Calculated properties

PBE0@PBE predicts that a (001)-oriented rutile magnesium fluoride surface (P4_2/mnm) (6.2 Å slab) has a calculated direct gap Eg,dir of 9.141 eV. Measurements on bulk MgF2 (P42/mnm) find a band gap of 12.0 eV.
PBE predicts that a (001)-oriented α-cristobalite-like carbon dioxide surface (4.2 Å slab) has a calculated direct gap Eg,dir of 5.315 eV.
r²SCAN+rVV10 predicts that a (110)-oriented tetragonal GeSiO4 surface (I4_1md) (8.6 Å slab) has a calculated direct gap Eg,dir of 3.847 eV.
PBEsol gives orthorhombic MgZn2O3 (magnesium zinc oxide) (Cmc2_1) a calculated direct gap Eg,dir of 1.583 eV. In experiments on MgZn2O3 (alloy, P63mc), the band gap is 3.99 eV (film, optical transmission).
HSE06 predicts that a (100)-oriented orthorhombic Zn5S3SeTe surface (Imm2) (7.9 Å slab) has a calculated direct gap Eg,dir of 2.508 eV.
HSE06@PBE gives a two-dimensional (2D) nanosheet of 2H ε-gallium(II) selenide (1L) a calculated direct gap Eg,dir of 2.938 eV. Measurements on bulk GaSe (2H epsilon layered hexagonal, P-6m2) find a smallest direct gap of 2.02 eV (300 K, optical absorption).
HSEsol gives a (11-20)-oriented rhombohedral germanium monotelluride surface (8.5 Å slab) a calculated direct gap Eg,dir of 1.273 eV.
HSE06@PBE gives silicon-I a calculated direct gap Eg,dir of 3.288 eV. As measured, it has a smallest direct gap of 3.48 eV.
PBE gives a (11-20)-oriented trigonal HgZnSSe surface (P3m1) (6.0 Å slab) a calculated direct gap Eg,dir of 1.669 eV.
rev-vdW-DF2 gives the (010) surface of orthorhombic YIn2N3 (yttrium indium nitride) (Immm) (7.2 Å slab) a calculated direct gap Eg,dir of 0.203 eV.
LDA gives rhombohedral magnesium silicon nitride (R-3m) a calculated direct gap Eg,dir of 5.138 eV. Measurements on MgSiN2 (Pna21) find a smallest direct gap of 6.35 eV (film, optical transmittance).
LAK predicts that a sheet of GeSSe (P3m1) (3 layers) has a calculated direct gap Eg,dir of 0.909 eV.
PBE0@PBE predicts that scheelite-type NaO4I (I4_1/a) has a calculated direct gap Eg,dir of 4.910 eV.
LAK predicts that Ga5PAs4 (R3m) has a calculated direct gap Eg,dir of 1.593 eV. In the lab, Ga5PAs4 (alloy, F-43m) shows a band gap of 1.62 eV (300 K).
HSE06 predicts that a (11-20)-oriented rhombohedral bismuth antimonide surface (R3m) (8.8 Å slab) has a calculated direct gap Eg,dir of 0.576 eV.
PBEsol+D3(BJ) gives a slab cut parallel to the (010) plane of KO3Cl (ca. 11 Å thick, outermost oxygen exchanged for selenium) a calculated direct gap Eg,dir of 2.373 eV.